Calculated properties

According to HSEsol, Ba2B10O17 (space group P-1) (remark: it relaxed far from the starting structure) has a formation energy from the elements of -2.76 eV/atom.
At the PBE+U level, gillespite I (BaFeSi₄O₁₀) shows a formation energy from the elements of -3.00 eV/atom.
According to B3LYP, fcc Ca (space group No. 225) has a shear modulus (isotropic average) of 9.64 GPa, an aggregate Young's modulus of 24.1 GPa, an isotropic Poisson ratio ν of 0.252, an elastic stiffness c11 of 22.3 GPa, an elastic stiffness c12 of 13.2 GPa and an elastic stiffness c13 of 13.2 GPa. When Ca (Fm-3m) is measured, the shear modulus is 7.9 GPa, the Young's modulus is 19.6 GPa (α (Cu type, fcc), 348 K), the Poisson's ratio is 0.31 (polycrystal, 295 K), the C11 is 22.8 GPa (single crystal) and the C12 is 16 GPa (single crystal).
At the PBEsol-1/2 level, defect chalcopyrite ZnGa2S4 (space group I-4) (on the r2SCAN structure) shows a theoretical smallest direct band-gap energy E_g,dir of 3.54 eV.
At the r2SCANh level, BaFeF₄ (space group No. 36) (remark: in its own antiferromagnetic order) shows a net magnetization of 0.00 Bohr magnetons per atom.
At the r2SCAN0 level, scheelite-type BaWO₄ (space group No. 88) (remark: the highest of several in any direction) shows a longitudinal-optical (LO) phonon frequency at the Brillouin zone center of 935 cm^-1.
According to HSEsol, calcite-type FeBO₃ has a theoretical smallest direct band-gap energy E_g,dir of 3.65 eV.
At the rVV10 level, KCu₄AsS₄ (space group No. 4) shows an a-axis lattice constant of 6.551 Å, a length of lattice vector b of 6.476 Å, a length of lattice vector c of 9.662 Å and an angle between the a and c axes of 102.30 degrees.
According to r2SCAN+D4, CuAl2-type Zr₂Ni has a compressional wave velocity v_p of 4.50 km s⁻¹, a v_T of 1.57 km s⁻¹ and a Debye temp. of 192 K. In experiments on it, the longitudinal speed of sound is 4.3 km/s (tetragonal CuAl2-type, 300 K, ultrasonic sound velocity), the transverse speed of sound is 1.801 km/s (tetragonal CuAl2-type, 300 K, ultrasonic sound velocity) and the Debye temperature is 228 K (polycrystal, 295 K, from elastic constants, from measured room-temperature speeds of sound).
According to revPBE+D3, beta-NaFeO₂ has a theoretical smallest direct band-gap energy E_g,dir of 1.66 eV.
According to GGA-PBE, tetragonal Fe2B (space group I4/mcm) has an average volume per atom of 9.0 Å³ per atom. Experimentally, it has a volume of 9.24 Å³/atom (diffraction).
According to vdW-DF2, ReSi (space group P213) has an a-axis lattice constant of 4.908 Å. In the lab, it shows a = 4.775 Å (powder).